Formula & Symmetry & System & Method & Remark & Average volume per atom [A^3/atom] & experiment \\
\hline
SrCa2MoN4 & Pmn21 & under 8 GPa pressure & r²SCAN & - & 14.3 & - \\
Ti4CrN5 & R-3m & - & PBEsol & - & 9.1 & - \\
HfScIr2 & P42/mmc & +3.6% uniaxial strain along [100] & HSE06 & - & 17.1 & - \\
C6H6N4O2 & P-1 & under 2 GPa pressure & rVV10 & - & 8.4 & C6H6N4O2 (P-1) at ambient pressure: volume = 9.31 Å³/atom (153 K, diffraction) \\
MgSc4Al5 & P4/mmm & biaxially strained by -1.5% in the (001) plane & r2SCAN+D3(BJ) & - & 18.7 & - \\
TaIr & Cmcm & - & PBEsol & - & 16.1 & TaIr (Pmma): volume = 15.47 Å³/atom (diffraction) \\
ScAgIn2 & Pm-3m & - & PBEsol & - & 20.6 & - \\
CdTl4P4Se & R3m & - & r²SCAN & - & 27.9 & - \\
ScHf3C2Se2 & P3m1 & - & PBEsol & - & 15.5 & - \\
Pd4Pt4Si3Ge & I4mm & - & PET-OMat-S (machine-learned potential) & - & 15.6 & - \\
BaCo2Ge & P63/mmc & under 1.5 GPa pressure & LDA & doubtful & 19.0 & - \\
Ca2TeF2 & P-3m1 & biaxially strained by -1% in the (11-20) plane & HSE06 & - & 20.9 & - \\
Au2Ag2Ga & P4/mbm & -2% uniaxial strain along [110] & PBEsol & - & 17.9 & - \\
Ta2O5 & C2/m & +1.2% strain applied along the [100] axis & PBEsol & - & 18.1 & unstrained Ta2O5 (Pmmm): volume = 12.73 Å³/atom (diffraction) \\
C7H3F2N & P21/m & - & rVV10 & - & 11.3 & volume = 11.80 Å³/atom (172 K, diffraction) \\
Co3Si & P63/mmc & +3% strain applied along the [1-100] axis & HSE06 & - & 10.1 & - \\
C2H3AuClN & P21/m & - & r2SCAN+D3(BJ)+SOC & - & 13.7 & - \\
LaScO2Se & Cmcm & +1.2% strain applied along the [100] axis & PBEsol & - & 17.6 & - \\
Mn2N & Pnnm & biaxially strained by +2% in the (001) plane & PBEsol & - & 9.5 & - \\
TlLuTe2 & P63/mmc & - & r2SCAN+SOC & - & 33.6 & - \\
Sn3PbTe4 & Pm-3m & - & PBEsol & - & 31.5 & - \\
NiV2S6 & C2/m & - & rev-vdW-DF2 & - & 16.4 & - \\
Bi2OS2 & P4/nmm & biaxially strained by -0.75% in the (001) plane & PET-MAD-S 1.6+D3(BJ) (machine-learned potential) & - & 21.5 & - \\
Ti3Al & P63/mmc & - & SevenNet-0 (machine-learned potential) & - & 16.6 & volume = 16.72 Å³/atom (300 K, diffraction) \\